Calculated properties

GGA-PBEsol gives LuSc3H4O4Se4 (space group Cm) a volume per atom of 14 Å3/atom. r²SCAN predicts that Zr4AsSeS4 (space group Cm) has a volume per atom of 22 Å3/atom. r²SCAN predicts that MgZn2P2(11-20) surface (space group P-3m1) (3.9 Å slab) has an E_vac − E_CBM of 3.4 eV. Experiment gives undoped SrAl2O4 (P21) an optical gap of 6.5 eV (onset of fundamental absorption in VUV spectra). HSE predicts that N_O (site 2 of 4) in SrAl2O4 (space group P63) (sublattice concentration 1/24) (remark: doubtful) has a theoretical widest gap in the density of states around E_F of 3.097 eV. HSE03 predicts that Nb2CN (space group P-6m2) has an average DOS within approximately ±0.4 eV of the Fermi level of 0.341 states/eV per atom. r²SCAN predicts that Ta_Nb^× in Ta5NbC6 (space group P-3m1) (48 atoms per supercell) has an average DOS within approximately ±0.4 eV of the Fermi level of 0.287 states/eV per atom. r²SCAN gives Ta4AlSi(100) surface (space group I422) (12.4 Å slab) a mean NN distance of 2.603 Å, a geometric slab thickness excluding atomic radii of 10.47 Å and a shortest nearest-neighbor distance of 2.535 Å. r²SCAN gives V_Te^× (next to 3 Pb and 3 Sn) in Pb3CdSn2Te6 (space group Pm) (24-site supercell, all Δμ = 0 relative to the elemental phases) a defect formation enthalpy ΔH_f of 2.2 eV. GGA-PBEsol predicts that Ti2Pt2GaSb (space group I-42d) has a lowest zone-centre optic mode frequency (negative when imaginary) of 92.69 cm^-1. r²SCAN gives Cr4Fe8AlGa3 (space group P-43m) an average DOS within approximately ±0.4 eV of the Fermi level of 0.850 states/eV per atom, a near-E_F spin polarization of 22.47 %, a max. atomic spin moment m_s of 2.770 Bohr magnetons and an enthalpy of mixing ΔH_mix from the F-43m end members CrFe2Al and CrFe2Ga of -0.880 meV per atom. r²SCAN predicts that a (100) film of PdAuSn6Sb2 (about 12 Å thick (on the ordered crystal's own axes), with Bi for the outermost Sn) has a WF of 4.1 eV. GGA-PBEsol predicts that the (10-10) surface of U2Ni3Al (space group P63/mmc) (13.4 Å film) has a magnetic moment of 0.4 μB/atom. HSE predicts that BaSb2Ga2O7 (space group R32) has a volume per atom of 18 Å3/atom. mBEEF gives Ba2IrO6(110) surface (space group Fm-3m) (11.4 Å slab) a WF of 5.6 eV. GGA-PBEsol gives NaLi2AgI4 (space group I-42m) a volume per atom of 35 Å3/atom. r²SCAN predicts that V_Cr^× in WCr2 (space group Fd-3m) (24 atoms per supercell) has an average DOS within approximately ±0.4 eV of the Fermi level of 1.050 states/eV per atom. r²SCAN gives CoSb2-type IrN2 a theoretical widest gap in the density of states around E_F of 0.501 eV and a theoretical gap between the highest occupied and lowest unoccupied levels of 0.501 eV. r2SCAN+D4 predicts that Sb_Te in MgZn3Se3Te (space group P3m1) (sublattice concentration 1/4) (remark: doubtful: the moment doesn't fit the electron count, so bands are partly filled on this k-mesh) has a total spin moment per cell of 0.556 Bohr magnetons and a max. atomic spin moment m_s of 0.137 Bohr magnetons. DFT-LDA gives CrAs2(100) surface (space group C2/m) (15.3 Å slab) a WF of 4.7 eV. r2SCAN+SOC gives V_Ti^× in TiNb2Pt (space group P42/mmc) (32 atoms per supercell) an average DOS within approximately ±0.4 eV of the Fermi level of 0.862 states/eV per atom. r²SCAN gives Ru_Zn^× in RuCu3Zn4 (space group P4/mmm) (32 atoms per supercell) a mean radial displacement of the defect's first coordination shell (positive outward) of 0.000 Å and a maximum change in position of a host atom of 0.127 Å. r²SCAN predicts that Ti2IrPtCu2Al2 (space group P-4m2) has an average DOS within approximately ±0.4 eV of the Fermi level of 0.503 states/eV per atom. vdW-DF2 gives CoNiSi2(001) surface (space group P21) (4.4 Å slab) (remark: doubtful: it includes the strain energy of another functional's geometry) a surface energy per unit area of 0.8 J/m². rev-vdW-DF2 gives V_Mo^× (site 1 of 2) in Ta2Mo2S7Te (space group P3m1) (36 atoms per supercell) an average DOS within approximately ±0.4 eV of the Fermi level of 0.468 states/eV per atom. BEEF-vdW gives BaSrCaFeO6 (space group F-43m) an average DOS within approximately ±0.4 eV of the Fermi level of 0.435 states/eV per atom, a near-E_F spin polarization of -64.06 % and a max. atomic spin moment m_s of 2.273 Bohr magnetons. r2SCAN+SOC gives S_i^× in In5Te2SeS2 (space group C2/m) (30-site supercell, all Δμ = 0 relative to the elemental phases) a defect formation enthalpy ΔH_f of 0.4 eV. HSE12 predicts that P_Fe^× in Ta4FeP (space group P4/mcc) (24 atoms per supercell) has an average DOS within approximately ±0.4 eV of the Fermi level of 0.375 states/eV per atom. GGA-PBEsol predicts that Bi_Ge in Ag2In2GeSe6 (space group Cc) (sublattice concentration 1/4) has a substitutional energy of 1.5 eV. PET-OMat-S (machine-learned potential) predicts that Bi substituting for Pd in L12 FePd3 (space group Pm-3m) (1 in 24) has a substitutional energy of 0.5 eV. r²SCAN gives Sn substituting for Al (12-fold site) in Ti6Ni7Al16 (space group Fm-3m) (1 in 16) an average DOS within approximately ±0.4 eV of the Fermi level of 0.387 states/eV per atom. PET-OMat-S (machine-learned potential) gives Cl_Te (site 5 of 5) in Zn8Se3Te5 (space group P3m1) (sublattice concentration 1/15) a substitutional energy of -0.2 eV. Measurements on LaY2Ni9 (R-3m) find a = 5.034, c = 24.507 Å (X-ray diffraction). r²SCAN predicts that LaY2Ni9 (space group R-3m) has an a-axis length of 4.973 Å, a length of lattice vector c of 24.25 Å, a crystal density of 8.104 g/cm3, a mean NN distance of 2.561 Å and an average nearest-neighbor distance around Ni (CN = 6) of 2.480 Å.